{"formula": "PTaC2", "case": "point defect Sn_P (4-fold site) in a sheet, 1/8 substitution", "xc": "GGA-PBE", "lattice constant a [Å]": 3.219, "height between the outermost atoms [Å]": 9.373, "mean distance from the doped site to its 4 nearest neighbours [Å]": 2.157, "change in area per atom [%]": 3.508}
{"formula": "BaTiO3", "sg": "Amm2", "case": "Zr substituting for Ti, under +0.5% of biaxial strain in the (001) plane, 1 in 6", "xc": "GGA-PBE", "lattice constant a [Å]": 4.002, "lattice constant b [Å]": 5.837, "lattice constant c [Å]": 5.883, "mean distance from the doped site to its 4 nearest neighbours [Å]": 2.065, "change in volume per atom [%]": 0.647}
{"formula": "trigonal Rb2IrF6", "sg": "P-3m1", "xc": "GGA-PBE", "lattice constant a [Å]": 6.086, "lattice constant c [Å]": 4.971, "measured": "a = 5.978, c = 4.799 Å (trigonal, powder, 295 K, synchrotron XRPD)"}
{"formula": "rhombohedral LiMg2Pt", "sg": "R-3m", "case": "point defect Pd_Pt, doped with 12.5% palladium and biaxially strained by +2% in the (111) plane", "xc": "GGA-PBE", "lattice constant a [Å]": 4.633, "lattice constant c [Å]": 11.04, "mean distance from the doped site to its 8 nearest neighbours [Å]": 2.836, "change in volume per atom [%]": 0.042}
{"formula": "cotunnite-type SnCl2", "sg": "Pnma", "case": "point defect O_Cl (3-fold site), 1/16 substitution", "xc": "rev-vdW-DF2", "lattice constant a [Å]": 7.936, "lattice constant b [Å]": 4.367, "lattice constant c [Å]": 9.220, "mean distance from the doped site to its 3 nearest neighbours [Å]": 2.168, "change in volume per atom [%]": 1.290}
{"formula": "trigonal Hg2STe", "sg": "P3m1", "case": "point defect Cd_Hg (next to 1 S and 3 Te), 1/18 substitution", "xc": "GGA-PBEsol", "lattice constant a [Å]": 4.379, "lattice constant c [Å]": 7.211, "mean distance from the doped site to its 4 nearest neighbours [Å]": 2.704, "change in volume per atom [%]": -0.103}
{"formula": "monoclinic TaMoPt4Si6", "sg": "Pm", "case": "point defect As_Si (site 3 of 6), 1/12 substitution", "xc": "GGA-PBE", "lattice constant a [Å]": 5.546, "lattice constant b [Å]": 3.581, "lattice constant c [Å]": 9.294, "mean distance from the doped site to its 8 nearest neighbours [Å]": 2.676, "change in volume per atom [%]": 1.017}
{"formula": "monoclinic IrCoNi2Si4", "sg": "Pm", "xc": "GGA-PBEsol", "lattice constant a [Å]": 5.187, "lattice constant b [Å]": 3.274, "lattice constant c [Å]": 5.849, "density [g/cm³]": 8.040, "mean distance to the nearest neighbour [Å]": 2.294, "mean distance from Ir to its 10 nearest neighbours [Å]": 2.544}
{"formula": "hexagonal BaHfNi4Al6", "sg": "P6/mmm", "case": "point defect Pt_Ni (site 1 of 2), 1/12 substitution", "xc": "GGA-PBEsol", "lattice constant a [Å]": 5.289, "lattice constant c [Å]": 7.964, "mean distance from the doped site to its 6 nearest neighbours [Å]": 2.599, "change in volume per atom [%]": 1.082}
{"formula": "ullmannite (NiSbS)", "xc": "GGA-PBE", "lattice constant a [Å]": 5.956, "density [g/cm³]": 6.682, "mean distance to the nearest neighbour [Å]": 2.441, "shortest distance between two atoms [Å]": 2.378, "measured": "a = 5.91 Å (ullmannite, X-ray diffraction), density = 6.65 g/cm³ (ullmannite)"}
{"formula": "tetragonal ScAlN2", "sg": "P4/mmm", "xc": "GGA-PBEsol", "lattice constant a [Å]": 3.034, "lattice constant c [Å]": 4.310}
{"formula": "fluorite-type Al2Cu", "sg": "Fm-3m", "xc": "GGA-PBE", "lattice constant a [Å]": 5.783, "density [g/cm³]": 4.035, "mean distance to the nearest neighbour [Å]": 2.504, "shortest distance between two atoms [Å]": 2.504, "measured": "Al2Cu (θ, I4/mcm): density = 4.36 g/cm³"}
{"formula": "hexagonal W3MoS8", "sg": "P-6m2", "xc": "PBE+D3(BJ)", "lattice constant a [Å]": 3.153, "lattice constant c [Å]": 24.26}
{"formula": "rhombohedral HfTiC2", "sg": "R-3m", "case": "point defect N_C, 1/14 substitution", "xc": "r²SCAN", "lattice constant a [Å]": 3.176, "lattice constant c [Å]": 15.49, "mean distance from the doped site to its 6 nearest neighbours [Å]": 2.249, "change in volume per atom [%]": -0.474}
{"formula": "HfNbO4", "sg": "P-4m2", "case": "In substituting for Nb, 1 in 4", "xc": "GGA-PBEsol", "lattice constant a [Å]": 3.583, "lattice constant c [Å]": 5.106, "mean distance from the doped site to its 8 nearest neighbours [Å]": 2.372, "change in volume per atom [%]": 3.707}
{"formula": "tetragonal Si3C", "sg": "P-4m2", "case": "point defect P_Si (next to 2 C), 4.17% P substitution", "xc": "GGA-PBE", "lattice constant a [Å]": 3.453, "lattice constant c [Å]": 4.993, "mean distance from the doped site to its 2 nearest neighbours [Å]": 1.957, "change in volume per atom [%]": -0.276}
{"formula": "C", "case": "2D form", "xc": "GGA-PBE", "lattice constant a [Å]": 7.405, "height between the outermost atoms [Å]": 0.000}
{"formula": "hexagonal Nb2CP", "sg": "P6_3/mmc", "case": "point defect S_P, 1/8 substitution", "xc": "r²SCAN", "lattice constant a [Å]": 3.308, "lattice constant c [Å]": 11.53, "mean distance from the doped site to its 6 nearest neighbours [Å]": 2.606, "change in volume per atom [%]": 0.082}
{"formula": "Si2CGe", "sg": "P63mc", "case": "Ga substituting for Si (3-fold site), 6.25% Ga", "xc": "GGA-PBEsol", "lattice constant a [Å]": 3.431, "mean distance from the doped site to its 3 nearest neighbours [Å]": 2.156}
{"formula": "orthorhombic AgCuHgI4", "sg": "P222", "case": "point defect In_Hg, 1/4 substitution", "xc": "GGA-PBE", "lattice constant a [Å]": 6.276, "lattice constant b [Å]": 6.491, "lattice constant c [Å]": 6.497, "mean distance from the doped site to its 4 nearest neighbours [Å]": 3.006, "change in volume per atom [%]": 1.190}
{"formula": "rhombohedral Hg4ZnSe5", "sg": "R3m", "case": "point defect Ga_Hg (site 1 of 4), 8.33% Ga substitution", "xc": "GGA-PBEsol", "lattice constant a [Å]": 4.255, "lattice constant c [Å]": 52.49, "mean distance from the doped site to its 4 nearest neighbours [Å]": 2.458, "change in volume per atom [%]": -0.695}
{"formula": "CdZn2O3", "sg": "P3m1", "xc": "GGA-PBE", "lattice constant a [Å]": 3.368, "lattice constant c [Å]": 8.443, "density [g/cm³]": 5.830, "mean distance to the nearest neighbour [Å]": 2.024, "mean distance from Cd to its 4 nearest neighbours [Å]": 2.195}
{"formula": "monoclinic Si5C", "sg": "C2/m", "xc": "GGA-PBE", "lattice constant a [Å]": 18.79, "lattice constant b [Å]": 3.594, "lattice constant c [Å]": 6.399}
{"formula": "K3NaS2O8", "sg": "P-3m1", "xc": "GGA-PBEsol", "lattice constant a [Å]": 5.668, "lattice constant c [Å]": 7.293, "density [g/cm³]": 2.720, "mean distance to the nearest neighbour [Å]": 1.806, "mean distance from S to its 4 nearest neighbours [Å]": 1.489, "measured": "a = 5.68, c = 7.33 Å (aphthitalite), density = 2703 kg/m³ (aphthitalite, X-ray)"}
{"formula": "trigonal TaSiC2", "sg": "P3m1", "xc": "GGA-PBEsol", "lattice constant a [Å]": 3.213, "lattice constant c [Å]": 10.89}
{"formula": "ZnCd3O4", "sg": "P-43m", "case": "Al substituting for Zn, 1 in 4", "xc": "r²SCAN", "lattice constant a [Å]": 4.939, "mean distance from the doped site to its 4 nearest neighbours [Å]": 1.790, "change in volume per atom [%]": -0.883}
{"formula": "cubic Be4TeO7", "sg": "F-43m", "xc": "GGA-PBE", "lattice constant a [Å]": 7.659, "measured": "a = 7.577 Å (cubic, neutron powder diffraction)"}
{"formula": "cubic BaZrO3", "case": "substitutional vanadium impurity at the Zr site, 1/8 substitution", "xc": "GGA-PBE", "lattice constant a [Å]": 4.198, "mean distance from the doped site to its 6 nearest neighbours [Å]": 2.011, "change in volume per atom [%]": -2.154}
{"formula": "orthorhombic TaNbO5", "sg": "Pmn2_1", "xc": "DFT-LDA", "lattice constant a [Å]": 3.811, "lattice constant b [Å]": 3.868, "lattice constant c [Å]": 12.90, "density [g/cm³]": 6.179, "mean distance to the nearest neighbour [Å]": 1.886, "shortest distance between two atoms [Å]": 1.813}
{"formula": "rhombohedral Li8HfO6", "sg": "R-3", "case": "point defect N_O, 16.7% N substitution", "xc": "GGA-PBE", "lattice constant a [Å]": 5.531, "lattice constant c [Å]": 15.63, "mean distance from the doped site to its 6 nearest neighbours [Å]": 2.103, "change in volume per atom [%]": 2.923}
{"formula": "hexagonal CsMgCl3", "xc": "GGA-PBE", "lattice constant a [Å]": 7.453, "lattice constant c [Å]": 6.271, "density [g/cm³]": 2.902, "mean distance to the nearest neighbour [Å]": 2.764, "mean distance from Cs to its 12 nearest neighbours [Å]": 3.818, "measured": "a = 7.269, c = 6.187 Å, density = 3.07 g/cm³ (hexagonal, CsNiCl3 type, single crystal, directly measured density)"}
{"formula": "tetragonal Li4BaP2", "sg": "I4_1/amd", "xc": "GGA-PBEsol", "lattice constant a [Å]": 4.639, "lattice constant c [Å]": 32.32}